CrWB8 [C2/m], neutral boron vacancy (site 3 of 4), 30-atom host supercell
functional: DFT (PBEsol)
average DOS within approximately ±0.4 eV of the Fermi level: 0.240 states/eV per atom

B1 InN, neutral indium vacancy, 32-atom host supercell
functional: DFT (PBEsol)
mean outward relaxation of the nearest neighbours around the defect: 0.157 Å
maximum displacement of a host atom from its unrelaxed position: 0.157 Å

rhombohedral MoS2
functional: r²SCAN+rVV10
calculated bandgap energy: 0.85 eV

CoFeB2 [Pmc21], (010) surface plane, 7.9-Å-thick slab
functional: DFT (PBE)
average DOS within approximately ±0.2 eV of the Fermi level: 0.753 states/eV per atom
DOS spin polarization near E_F: -46.75 %
max. atomic spin moment m_s: 2.226 μB

W3TiC2N2 [P3m1], silicon atom occupying a carbon lattice site (next to 6 W), 1 of 8 replaced
functional: DFT (PBEsol)
substitution energy: 3.50 eV

ordered Ta0.5Nb0.5P2 [Cm], (010) surface plane, 8.1-Å-thick slab
functional: PET-OMat-S (machine-learned potential)
surface energy: 1.69 J m⁻²

Li3Bi [P63/mmc], (0001) surface, 12.7 Å film
functional: HSE06 hybrid DFT
calculated lowest direct band-gap energy E_dir: 1.404 eV

ordered Mg0.25Zn0.75O [Cm], copper atom occupying a magnesium lattice site (site 2 of 2), 1 of 4 replaced
functional: DFT (PBE)
calculated largest eigenvalue gap in the neighborhood of the Fermi level: 0.400 eV
calculated HOMO-LUMO gap: 0.000 eV
lab value: Mg0.25Zn0.75O (alloy, wurtzite, P63mc): band gap 3.8 eV (film, 300 K, optical absorption)

ZnTe, (110) surface plane, 17.2-Å-thick slab
functional: DFT (PBE)
conduction band minimum below the vacuum level: 3.44 eV
lab value: ZnTe (F-43m): electron affinity 3.53 eV

chalcopyrite InCuS2 [I-42d], (110) surface plane, 5.9-Å-thick slab
functional: DFT (PBE)
conduction band minimum below the vacuum level: 4.31 eV
lab value: InCuS2 (chalcopyrite, I-42d): electron affinity 4.04 eV

phenacite-type Ge3N4, (0001) surface plane, 7.7-Å-thick slab
functional: LAK
ionisation energy: 6.21 eV

RuNi [R-3m], (11-20) surface plane, 7.9-Å-thick slab
functional: WC
average DOS within approximately ±0.2 eV of the Fermi level: 1.843 states/eV per atom

SnPbO2 [P21/m], ultrathin sheet, 1L nanosheet
functional: DFT-LDA
calculated lowest direct band-gap energy E_dir: 2.629 eV

InTe, (110) thin film, thickness of about 13 Å, with substitution of the outermost In by Hg
functional: DFT-LDA
average DOS within approximately ±0.2 eV of the Fermi level: 0.306 states/eV per atom

ordered AlAs0.5P0.5 [P-4m2]
functional: DFT (PBEsol)
calculated density: 3.071 g/cm³
mean nearest-neighbor separation: 2.399 Å
mean interatomic distance between arsenic and its 4 nearest neighbouring atoms: 2.440 Å
mean interatomic distance between phosphorus and its 4 nearest neighbouring atoms: 2.385 Å

CoSbS [P213], neutral antimony-on-cobalt antisite defect, 24-atom supercell, elemental reference states
functional: r2SCAN meta-GGA
E_f: 3.15 eV